{"formula": "Ca3LaN3", "sg": "P63/mmc, hexagonal", "xc": "hybrid DFT (HSE06)", "calculated E_gap [eV]": 1.75}
{"formula": "Al2SF4", "sg": "P42/n", "xc": "DFT (r2SCAN)", "G [GPa]": 55, "Young's modulus [GPa]": 137}
{"formula": "LiGdMgN2", "sg": "P3m1, trigonal", "xc": "DFT (r2SCAN)", "E_f [eV atom⁻¹]": -1.15}
{"formula": "Sb2Si2O7", "sg": "C2/m, monoclinic", "xc": "G0W0@r2SCAN (with r2SCAN's spin-orbit coupling added)", "calculated G0W0+SOC direct band gap [eV]": 4.24, "calculated G₀W₀+SOC gap difference E_g(direct) − E_g(fundamental) [eV]": 0.11}
{"formula": "BaLaTi2N4", "sg": "P4/nmm", "xc": "DFT (r2SCAN)", "net magnetic moment μ [μB per atom]": 0.00}
{"formula": "TbP", "sg": "Fm-3m, cubic", "xc": "DFT (r2SCAN)", "volume per atom [Å3/atom]": 23.1, "experimental value": "volume = 23.00 Å³/atom (diffraction)"}
{"formula": "LiTaWO6", "sg": "P42nm, tetragonal", "xc": "DFT (r2SCAN)", "volume per atom [Å3/atom]": 11.2}
{"formula": "CdBe4Te5", "sg": "Imm2, orthorhombic", "xc": "G0W0@r2SCAN (with r2SCAN's spin-orbit coupling added)", "calculated G0W0+SOC direct band gap [eV]": 2.66, "calculated G₀W₀+SOC gap difference E_g(direct) − E_g(fundamental) [eV]": 0.10}
{"formula": "Sc2ZrTe4", "sg": "P21/m, monoclinic", "xc": "r2SCAN+rVV10", "G [GPa]": 33, "Young's modulus [GPa]": 81}
{"formula": "MnPdAu", "sg": "P1", "xc": "DFT (r2SCAN)", "net magnetic moment μ [μB per atom]": 0.00}
{"formula": "RbSrLa(PO4)2", "sg": "P64, hexagonal", "xc": "DFT (r2SCAN)", "volume per atom [Å3/atom]": 15.3}
{"formula": "VNiPt", "sg": "Ama2, orthorhombic", "xc": "DFT (r2SCAN)", "bulk modulus B [GPa]": 237}
{"formula": "AlB2-type TiB2(11-22) surface", "sg": "P6/mmm, hexagonal", "xc": "DFT (r2SCAN)", "workfunction [eV]": 4.33, "experimental value": "TiB2 (P6/mmm): work function = 4.19 eV"}
{"formula": "Rb2Cu3O4", "sg": "I4/mmm, tetragonal", "xc": "r2SCAN+U+rVV10", "E_f [eV atom⁻¹]": -1.01}
{"formula": "SrCa2O3", "sg": "I4/mmm, tetragonal", "xc": "HSEsol", "volume per atom [Å3/atom]": 14.6}
{"formula": "CdAs2O6", "sg": "P63/mcm", "xc": "r2SCAN+rVV10", "volume per atom [Å3/atom]": 11.1, "experimental value": "CdAs2O6 (P-31m): volume = 10.91 Å³/atom (293 K, diffraction)"}
{"formula": "CuTi12N10", "sg": "P2/m, monoclinic", "xc": "DFT (r2SCAN)", "net magnetic moment μ [μB per atom]": 0.00}
{"formula": "Cu5PdSe4(001) surface", "sg": "P-4, tetragonal", "xc": "DFT (r2SCAN)", "specific surface energy [J/m²]": 0.42}
{"formula": "SrZn2Si2", "sg": "I4/mmm", "case": "(103) surface", "xc": "DFT (r2SCAN)", "specific surface energy [J/m²]": 0.77}
{"formula": "CuFeO3", "sg": "Pnma, orthorhombic", "xc": "r2SCAN+U", "volume per atom [Å3/atom]": 10.4}
{"formula": "Eu6ClF13", "sg": "P21/m, monoclinic", "xc": "DFT (r2SCAN)", "mass density [g/cm^3]": 6.63, "energy relative to competing phases [meV per atom]": 29, "cohesive energy [eV atom⁻¹]": 5.38}
{"formula": "Pd8AlGe2", "sg": "Immm, orthorhombic", "xc": "DFT (r2SCAN)", "bulk modulus B [GPa]": 168}
{"formula": "W2TeSe3", "sg": "P3m1, trigonal", "xc": "hybrid DFT (HSE06)", "calculated E_gap [eV]": 1.29}
{"formula": "Ba2Mg2Sb2Te", "sg": "R-3m, rhombohedral", "xc": "hybrid DFT (HSE06)", "calculated smallest direct gap [eV]": 2.18, "calculated E_g (with SOC) [eV]": 1.29}